ZrNbC [P3m1]
functional: RPA@r²SCAN
heat of formation: -0.59 eV per atom

HgAu$_2$SiS$_3$Te [Cm], +0.75% biaxial strain parallel to (001)
functional: r²SCAN+rVV10
computed smallest valence-to-conduction band gap at the same k-point: 0.419 eV

Sr2PCl [R-3m], on the lattice of Ba2PCl
functional: HSE06@PBE
computed VBM–CBM gap: 2.28 eV

ZnPdRhIn [F-43m]
functional: r2SCAN meta-GGA
D$_{calc}$: 10.57 g/cm3
avg. NN distance r$_{NN}$: 2.709 Å
length of lattice vector a: 6.255 Å
In-site bond length averaged over the 8 nearest neighbours: 2.709 Å

AlAgZr [P-6m2]
functional: LAK
average DOS within approximately ±0.2 eV of the Fermi level: 0.554 states/eV per atom
mean Fermi velocity ⟨v$_F$⟩: 4.100 10⁵ m/s

TaHfBa$_2$O$_6$ [Fm-3m]
functional: SevenNet-0 (machine-learned potential)
heat of formation: -3.14 eV per atom

CaO, +1% biaxial strain parallel to (110)
functional: DFT (PBEsol)
minimum optical phonon frequency ω$_{min}$ at the Γ point (imaginary modes negative): 251.6 cm⁻¹

FeInCaF$_6$ [P312]
functional: BLYP
magnetization M: 0.56 μB/atom

MgCd3Te4 [P-43m]
functional: AM05
computed VBM–CBM gap: 1.16 eV

GaGeO$_3$ [P-31m], [11-20] axis strained uniaxially by -1.2%
functional: r2SCAN meta-GGA
volume per atom: 12.4 Å^3/atom

NbCsNa$_2$O$_4$ [I-42m]
functional: r²SCAN+D3(BJ)
remark: without LO-TO splitting
highest optical phonon frequency at Γ: 812 cm⁻¹

zincblende MgTe
functional: HISS
computed VBM–CBM gap: 3.70 eV
measured: band gap = 3.6 eV

BiHgCsF$_6$ [P312]
functional: DFT (PBEsol)
elastic modulus C$_{33}$: 17.63 GPa
elastic modulus C$_{44}$: 8.05 GPa
Poisson's ratio (Voigt–Reuss–Hill average): 0.359
longitudinal wave velocity of the polycrystalline aggregate: 2.366 km/s
polycrystalline shear wave velocity: 1.109 km/s
elastic Debye temperature θ$_D$: 130.7 K

GaAs [P4$_2$/mnm], +1.2% biaxial strain parallel to (001)
functional: Tersoff (force field)
volume per atom: 24.2 Å^3/atom
measured: unstrained GaAs (F-43m): volume = 22.59 Å³/atom (diffraction)

ordered Hf$_{1.5}$Ti$_{0.5}$Pd [P4mm], -2.4% biaxial strain parallel to (001)
functional: DFT (PBEsol)
volume per atom: 17.9 Å^3/atom

La2Ru3Co [R-3m]
functional: DFT (PBEsol)
heat of formation: -0.08 eV per atom

Zr4AlAsN2 [P-6m2]
functional: HISS
volume per atom: 15.9 Å^3/atom

ZnCu$_2$Sc$_2$ [Immm]
functional: DFT (PBEsol)
average DOS within approximately ±0.2 eV of the Fermi level: 0.831 states/eV per atom
Hill-averaged shear modulus G$_H$: 33.15 GPa
E$_{Hill}$: 89.47 GPa
polarization-averaged intraband plasma energy: 3.946 eV
directionally averaged resistivity–mean free path product: 11.52 10⁻¹⁶ Ω m²
Poisson's ratio (Voigt–Reuss–Hill average): 0.349

RuNb$_2$ [I4/mmm]
functional: r2SCAN meta-GGA
remark: doubtful
ρ$_0$ × λ (∥ c): 10.64 10⁻¹⁶ Ω m²

thortveitite (Sc$_2$Si$_2$O$_7$) [C2/m], +3% (100) biaxial strain, out-of-plane dimension fixed
functional: DFT-LDA
strain-induced change in total energy: 21.73 meV/atom
average in-plane normal stress (+ tensile, − compressive): 10.31 GPa

AlW$_2$Sb$_3$ [P-4m2]
functional: HSE06 hybrid DFT
remark: doubtful: it includes the strain energy of another functional's geometry
heat of formation: 0.33 eV per atom

CsKS [P42/mmc]
functional: SG4
computed smallest valence-to-conduction band gap at the same k-point: 2.115 eV

Rb₂Ga₂SiGe [P6̄m2, #187], ε_biax = +2% in the (0001) plane
functional: r2SCAN meta-GGA
minimum optical phonon frequency ω$_{min}$ at the Γ point (imaginary modes negative): 44.06 cm⁻¹

ordered Mg$_{0.25}$Zn$_{0.25}$Cd$_{0.5}$Te [Cm]
functional: revPBE0
volume per atom: 33.9 Å^3/atom